Calculated properties

crystal & space group & case & functional & remark & result & measured \\
\hline
In$_3$GaNAs$_3$ & R3m, no. 160 & at 8 GPa & r2SCAN & - & density of states within about 0.2 eV of the Fermi level 0.110 states/eV per atom & - \\
MnSn$_2$ intermetallic & I4/mcm, no. 140 & (110)-plane biaxial strain: -1.2% & PET-OMat-S (machine-learned potential) & - & energy relative to the unstrained cell 3.853 meV/atom; mean in-plane stress, positive in tension -2.813 GPa & - \\
Sb & Pm-3m & - & PBEsol & - & volume 28.9 Å³/atom & volume 31.55 Å³/atom (diffraction) \\
Hf$_3$O (hafnium oxide) & R32, no. 155 & - & TASK & - & theoretical band gap 0.00 eV & - \\
La$_2$CdPtO$_6$ (lanthanum cadmium platinum oxide) & R$\bar{3}$, no. 148 & under uniaxial strain of +2.4% in the [1$\bar{1}$00] direction, other dimensions fixed & PBEsol & - & energy relative to the unstrained cell 4.776 meV/atom; uniaxial stress, positive in tension 4.916 GPa & - \\
NbAs$_2$ (niobium arsenide) & C2/m, no. 12 & C2 before optimization & PBEsol & - & theoretical band gap 0.00 eV & band gap 0 eV (a metal, no gap) \\
Cs3K2AgSb2 & R-3m & -3.6% biaxial strain in the (10-10) plane & sX-LDA & - & theoretical band gap 1.20 eV & - \\
U$_2$BiN$_2$ (uranium bismuth nitride) & I4/mmm, no. 139 & (001)-plane biaxial strain: +2.4% & MACE-MPA-0 (machine-learned potential) & - & energy relative to the unstrained cell 12.01 meV/atom; mean in-plane stress, positive in tension 4.067 GPa & - \\
NiZrGeAs & P4/nmm, no. 129 & applied [110]–[001] shear of +0.75% & PBEsol & - & density of states within about 0.2 eV of the Fermi level 0.765 states/eV per atom; spin polarisation near the Fermi level -15.96 %; largest spin moment on one atom 0.118 μB; energy relative to the unstrained cell 0.266 meV/atom; shear stress 0.744 GPa & - \\
RhPbS & P21/c & - & PET-MAD-S 1.6 (machine-learned potential) & - & bulk modulus 100 GPa & - \\
ZrMn$_2$Ga$_3$ intermetallic & P4/mmm, no. 123 & - & MACE-MPA-0 (machine-learned potential) & doubtful: it relaxed to a cell whose proportions differ from the given one's by over 8% & shear modulus (Hill average) 28.17 GPa; Young's modulus (Hill average) 76.48 GPa; highest zone-centre vibration of the computed cell 213.2 cm⁻¹; Poisson's ratio (Hill average) 0.357; longitudinal speed of sound in a polycrystal 4.170 km/s; transverse speed of sound in a polycrystal 1.963 km/s & - \\
PuIn2 & Cmmm & +0.75% biaxial strain in the (100) plane & optB86b-vdW & not the ground state & net moment 0.00 μB/atom & - \\
C$_2$Br$_4$ & P2$_1$/c, no. 14 & at 2 GPa & r2SCAN+D3(BJ) & doubtful & hole mass (harmonic mean over directions) 1.813 m_e & - \\
NaSbS$_2$ & C2/m, no. 12 & - & r2SCAN & - & volume 23.2 Å³/atom & NaSbS2 (P-1): volume 23.95 Å³/atom (diffraction) \\
CoAuAgSn$_2$ intermetallic & P3m1, no. 156 & ferromagnetic & SOGGA & - & theoretical band gap 0.00 eV & - \\
Pt$_2$Ag$_3$ intermetallic & I4/mmm, no. 139 & - & r2SCAN & - & energy of formation 0.00 eV/atom & - \\
Li$_2$HgGeS$_2$Se$_2$ & Fmm2, no. 42 & (001)-plane biaxial strain: -1% & r2SCAN & - & energy relative to the unstrained cell 0.876 meV/atom; mean in-plane stress, positive in tension -0.619 GPa & - \\
Co$_3$Pt$_3$Cu intermetallic & Cm, no. 8 & applied [001]–[010] shear of +4.5% & r2SCAN & - & density of states within about 0.2 eV of the Fermi level 0.705 states/eV per atom; spin polarisation near the Fermi level -58.58 %; largest spin moment on one atom 2.092 μB & - \\
Ti5Pt4NiGe5 & R3m & - & revTPSS & doubtful: it includes the strain energy of another functional's geometry & energy of formation -0.79 eV/atom & - \\
TaNbO5 & Pm & +0.8% biaxial strain in the (001) plane & HSE06 & - & theoretical smallest direct gap 3.528 eV & - \\
V$_5$OsSi$_2$ (vanadium osmium silicide) & P$\bar{4}$m2, no. 115 & - & r2SCAN & - & energy of formation -0.62 eV/atom & - \\
SrNiF$_4$ (strontium nickel fluoride) & Cmcm, no. 63 & cell parameters taken from SrHgF$_4$ & SOGGA & - & net moment 0.33 μB/atom & - \\
Hf$_4$TlGaN$_2$ (hafnium thallium gallium nitride) & P$\bar{6}$m2, no. 187 & - & PBEsol & - & theoretical band gap 0.00 eV & - \\
Ca$_2$PdH$_4$ (calcium palladium hydride) & I4/mmm, no. 139 & - & r2SCAN & - & elastic constant C13 27.13 GPa; elastic constant C33 102.2 GPa; elastic constant C44 22.07 GPa; Poisson's ratio (Hill average) 0.253; longitudinal speed of sound in a polycrystal 4.982 km/s; transverse speed of sound in a polycrystal 2.866 km/s & - \\
YLuCl$_2$Br$_4$ & C2, no. 5 & - & B1WC & - & theoretical band gap 5.31 eV & - \\
Al$_6$PSb$_5$ & Pmmm, no. 47 & - & PBEsol & - & energy of formation 0.13 eV/atom & - \\
HfSnPtSe$_6$ (hafnium tin platinum selenide) & R3, no. 146 & - & rev-vdW-DF2 & - & energy of formation -0.62 eV/atom & - \\
TiW$_4$ intermetallic & I4/m, no. 87 & - & PBEsol & - & bulk modulus 273 GPa & - \\
TiTaPt2AlCu3 & Pmm2 & -3% biaxial strain in the (001) plane & r2SCAN & - & lattice constant a 3.744 Å; lattice constant b 3.789 Å; lattice constant c 7.924 Å; density 12.36 g/cm³; mean distance to the nearest neighbour 2.599 Å; shortest distance from Al to its first shell of neighbours 2.569 Å & - \\
Y$_5$Ti$_3$Sb$_8$ (yttrium titanium antimonide) & R$\bar{3}$m, no. 166 & - & MACE-MPA-0 (machine-learned potential) & - & volume 26.7 Å³/atom & - \\
LaYO$_3$ (lanthanum yttrium oxide) & R$\bar{3}$, no. 148 & (11$\bar{2}$0)-plane biaxial strain: -0.75% & HSE06 & doubtful & hole mass (harmonic mean over directions) 1.403 m_e & - \\
MgHgZn$_3$Se$_5$ (magnesium mercury zinc selenide) & Imm2, no. 44 & - & HSE06 & - & theoretical band gap 1.75 eV & - \\